First-principles data

Crystal & Symmetry & System & Method & Atomic volume [Å3/atom] & measured \\
\hline
Li$_{2}$AuIn & F-43m & at 5 GPa & DFT (LDA) & 15 & Li2AuIn (F-43m) at ambient pressure: volume 16.90 Å³/atom (diffraction) \\